Calculated properties

formula, symmetry, theory, volume [Å³/atom], experiment
Cs2ZnSnTe4, Fddd, r2SCAN+rVV10, 40.7, -
LaHfTaO₆, "Pna2₁, No. 33", r2SCAN meta-GGA, 13.4, -
GaTeBr, "Pmn2₁, No. 31", HSE06+D3, 30.8, -
potassium dithioferrate (KFeS₂), "P2₁/c, No. 14", r2SCAN meta-GGA, 25.4, KFeS2 (C2/c): volume = 24.80 Å³/atom (diffraction)
Ti2NbCd3, Amm2, r2SCAN meta-GGA, 19.2, -
LaPdSb, P63mc, r2SCAN meta-GGA, 25.5, -
CsBiS2, C2/c, r2SCAN meta-GGA, 38.2, -
GeSbSe, Pnna, r2SCAN+rVV10, 29.7, -
Cu₂HfO₃, "Pmmn, No. 59", r2SCAN+U+rVV10, 11.7, -
Na₆Ni₃Si₄₆, "Pm3̄, No. 200", HSE06 hybrid DFT, 19.4, -
Sb2TeSe2, R3m, r2SCAN meta-GGA, 30.2, volume = 28.79 Å³/atom (diffraction)
LiCuB₂S₄, "I4̄, No. 82", HSE06 hybrid DFT, 14.3, -